Calculated properties

Within DFT (r2SCAN), Co2PdNi (I-4m2) is found to have a net magnetic moment μ of 1.24 Bohr magnetons per atom.
Within SCAN+rVV10, MnFeB2 (I4_1md) is found to have a net magnetic moment μ of 0.97 Bohr magnetons per atom. Experiment gives MnFeB2 (alloy, Pnma) a saturation moment per atom of 0.6816 μB (magnetometry).
Within DFT (PBEsol), the (311) surface of L12 Ni3Fe (Pm-3m) (6.3 Å film) is found to have a net magnetic moment μ of 1.22 Bohr magnetons per atom.
Within SOGGA, a (110) film of BaVS3 (about 11 Å thick) is found to have a net magnetic moment μ of 0.09 Bohr magnetons per atom.
Within hybrid DFT (HSE06), MnFeAl (P4/nmm) is found to have a net magnetic moment μ of 1.93 Bohr magnetons per atom.
The (10-10) facet of Fe2Co2PtNi (P-3m1) (14.0 Å thick film) was studied in DFT (r2SCAN), where its net magnetic moment μ equals 1.85 Bohr magnetons per atom.
Within HISS, the (1 1 0) facet of Ir5CoAl4 (P4/mmm) (6.3 Å thick film) is found to have a net magnetic moment μ of 0.22 Bohr magnetons per atom.
Within hybrid DFT (HSE06), the (111) surface of Tl2ReCl6 (Fm-3m) (11.2 Å film) (remark: not the ground state) is found to have a net magnetic moment μ of 0.33 Bohr magnetons per atom.
TaWIr3Co3 (Amm2) was studied in DFT (r2SCAN), where its net magnetic moment μ equals 0.35 Bohr magnetons per atom.
A two-dimensional (2D) nanosheet of HfVS2Se2 (C2/m) (thickness of 2 layers) was studied in HISS, where its net magnetic moment μ equals 0.18 Bohr magnetons per atom.
The (1 1 0) facet of Rh3NiGa2 (P4/mmm) (8.4 Å thick film) was studied in r²SCAN+rVV10, where its net magnetic moment μ equals 0.33 Bohr magnetons per atom.
Within hybrid DFT (HSE06), the (0 0 1) facet of Nb4CrN5 (I4/m) (4.3 Å thick film) is found to have a net magnetic moment μ of 0.30 Bohr magnetons per atom.
Within BEEF-vdW, the (110) surface of Ir4CoAl5 (P4/mmm) (8.4 Å film) is found to have a net magnetic moment μ of 0.03 Bohr magnetons per atom.
Within DFT (r2SCAN), the (010) surface of SrCuMnSe3 (P21/m) (5.9 Å film) is found to have a net magnetic moment μ of 0.67 Bohr magnetons per atom.
Within HSE06+D3(BJ), HfTiVS4Te2 (Cm) is found to have a net magnetic moment μ of 0.20 Bohr magnetons per atom.
Within hybrid DFT (HSE06), the (11-20) facet of CsTmS2 (R-3m) (4.0 Å thick film) is found to have a net magnetic moment μ of 0.50 Bohr magnetons per atom.
TbTlSe2 (R-3m) was studied in TM, where its net magnetic moment μ equals 1.49 Bohr magnetons per atom.
Within AM05, Ba2ScTiO6 (Fm-3m) is found to have a net magnetic moment μ of 0.00 Bohr magnetons per atom.
Within DFT (PBEsol), the (1 0 0) facet of CaCo2B2N (I4/mmm) (3.4 Å thick film) is found to have a net magnetic moment μ of 0.21 Bohr magnetons per atom.
Within DFT (PBEsol), the (11-20) facet of CoNiCu6 (R3m) (3.7 Å thick film) is found to have a net magnetic moment μ of 0.30 Bohr magnetons per atom.
Within DFT (PBEsol), the (0 0 1) facet of V4SiSe8 (F-43m) (14.9 Å thick film) is found to have a net magnetic moment μ of 0.30 Bohr magnetons per atom.
Within hybrid DFT (HSE06), Co3Cu3Ni2 (P2/m) is found to have a net magnetic moment μ of 0.91 Bohr magnetons per atom.
The (1 1 0) facet of ScHfRhCo (F-43m) (6.7 Å thick film) was studied in optB86b-vdW, where its net magnetic moment μ equals 0.00 Bohr magnetons per atom.
Within DFT (r2SCAN), a (0001) slab of CoNi3Cu2 (~12 Å thick, outermost Ni replaced by Pt) is found to have a net magnetic moment μ of 0.47 Bohr magnetons per atom.